WC gives cubic Laves phase NpOs2 a D(E) averaged from about 0.2 eV below to about 0.2 eV above E_F of 1.411 states/eV per atom and a largest single-site spin moment (m_max) of 2.897 μB. Measurements on it find an ordered moment of 0.4 μB (polycrystal, for Np, Mössbauer hyperfine field). PBEsol gives FeNi3 [I4/mmm] (on the lattice of FePd3) a D(E) averaged from about 0.2 eV below to about 0.2 eV above E_F of 1.282 states/eV per atom, a mean Fermi velocity ⟨v_F⟩ of 2.086 10⁵ m/s, a spin polarisation of the electronic states near the Fermi level of -71.10 %, a largest single-site spin moment (m_max) of 3.087 μB, a magnetocrystalline anisotropy energy E_MCA (positive favors an easy axis) of -0.078 meV atom⁻¹ and a magnetocrystalline anisotropy energy density (positive for an easy axis) of -0.894 MJ/m³. In experiments on unstrained FeNi3 (Cu3Au type, Pm-3m), the ordered moment is 2.97 μB (for Fe, ordered, neutron diffraction). In experiments on unstrained FeNi3 (Pm-3m), the magnetic anisotropy constant is -0.0025 MJ/m³ (slowly cooled, ordered). r2SCAN+SOC predicts that La3Sn4Ge2 [C2/m] has a D(E) averaged from about 0.2 eV below to about 0.2 eV above E_F of 0.497 states/eV per atom. HSE06 predicts that tetragonal MnIr8 [#139] has a D(E) averaged from about 0.2 eV below to about 0.2 eV above E_F of 0.575 states/eV per atom, a spin polarisation of the electronic states near the Fermi level of -7.50 % and a largest single-site spin moment (m_max) of 3.959 μB.